Q: What does r²SCAN give for MgGeO3 [P4mm] (remark: doubtful)?
A: The hole effective mass m$_{h}$* harmonically averaged over directions is 1.169 m_e.

Task: estimate the mBJ result for monoclinic ordered Ge$_{1.5}$Si$_{1.5}$N$_{4}$ [Cc, No. 9] ((001) biaxial strain, ε = +2.4%).
Answer: calculated smallest valence-to-conduction band gap at the same k-point 3.812 eV

Q: What does PBEsol give for monoclinic GeIn$_{2}$O$_{7}$Si [Cm, No. 8] ((001) biaxial strain, ε = +3%)?
A: The calculated smallest valence-to-conduction band gap at the same k-point is 2.186 eV.

Q: What does LDA give for NaBr [Pm-3m]?
A: The calculated band gap is 2.8 eV.
Experimentally, NaBr (NaCl structure, Fm-3m) has a band gap of 7.5 eV (approximate value).

Task: estimate the RPBE result for Co [Fm-3m].
Answer: elastic stiffness constant C$_{12}$ 153.9 GPa, elastic stiffness constant C$_{44}$ 131.9 GPa, maximum site-projected spin moment 1.801 μ_B, Poisson's ratio (Voigt–Reuss–Hill average) 0.290, polycrystalline longitudinal elastic wave velocity v$_{l}$ 6.022 km s⁻¹ and polycrystalline transverse sound velocity 3.275 km s⁻¹
In experiments on it, the C12 is 160 GPa (298 K), the C44 is 92 GPa (298 K) and the Poisson's ratio is 0.337 (β (fcc), 298 K). In experiments on Co (P63/mmc), the longitudinal speed of sound is 5.827 km/s (298 K) and the transverse speed of sound is 3000 m/s. In experiments on Co (cubic close-packed (fcc), nanocrystalline, Fm-3m), the ordered moment is 1.8 μB (film, 21.6 nm, for Co, 300 K, SQUID magnetometry).

Task: estimate the PBE result for trigonal ordered Cd$_{0.5}$Zn$_{0.5}$S [P3m1, No. 156].
Answer: hole effective mass m$_{h}$* harmonically averaged over directions 0.419 m_e

Q: What does PBE+SOC give for tetragonal indium arsenide [P4/mmm, No. 123] (remark: doubtful)?
A: The density of electronic states g(E) within roughly 0.2 eV on either side of the Fermi level is 0.449 states/eV per atom and the mean carrier speed at the Fermi energy is 11.71 10⁵ m/s.

Task: estimate the PBE+D3(BJ) result for orthorhombic ordered W$_{0.5}$Mo$_{0.5}$Se$_{2}$ [Pmmn, No. 59] (under uniaxial strain of -0.5% in the [010] direction).
Answer: calculated band gap 0.8 eV
As measured, W0.5Mo0.5Se2 (monolayer, P63/mmc) has an optical gap of 1.65 eV (monolayer, 12 K, photoluminescence).

Q: What does PBEsol give for trigonal BaCa$_{2}$S$_{3}$ [P-3m1, No. 164]?
A: The m$_{e}$* is 0.41 m_e.

Task: estimate the rev-vdW-DF2 result for tetragonal lead titanate [P4mm, No. 99].
Answer: cell volume per atom 13 Å^3/atom
When it is measured, the volume is 12.66 Å³/atom (90 K, diffraction).

Q: What does PBE give for orthorhombic P$_{2}$S$_{6}$Ti [Fdd2, No. 43]?
A: The ΔE$_{f}$ is -0.6 eV per atom.

Q: What does PBEsol give for cubic HfO2 [Fm-3m]?
A: The calculated smallest valence-to-conduction band gap at the same k-point is 3.640 eV.
Measurements on HfO2 (monoclinic, P21/c) find a smallest direct gap of 5.61 eV (powder, 300 K, diffuse reflectance).

Task: estimate the PBEsol result for orthorhombic As$_{4}$Cd$_{2}$NbSb [Pmm2, No. 25].
Answer: cell volume per atom 28 Å^3/atom

Task: estimate the r2SCAN+rVV10 result for WReS3Te [P21/m].
Answer: average nearest-neighbor distance at the 6-coordinate Re site 2.496 Å

Task: estimate the r²SCAN result for double perovskite Ba2CoMoO6.
Answer: density of electronic states g(E) within roughly 0.2 eV on either side of the Fermi level 0.465 states/eV per atom, spin polarisation near the Fermi level -100 % and maximum site-projected spin moment 2.713 μ_B
Measurements on it find an ordered moment of 2 μB (for Co, 4 K, neutron diffraction).

Q: What does PBEsol give for rhombohedral GeTi [R-3m, No. 166]?
A: The density is 6.332 g/cm³, the avg. NN distance r$_{NN}$ is 2.723 Å, the unit-cell parameter a is 2.922 Å, the unit-cell edge length c is 12.82 Å and the average nearest-neighbor distance at the 12-coordinate Ge site is 2.822 Å.
In experiments on GeTi (orthorhombic, Pmm2), the density is 5.86 g/cm³.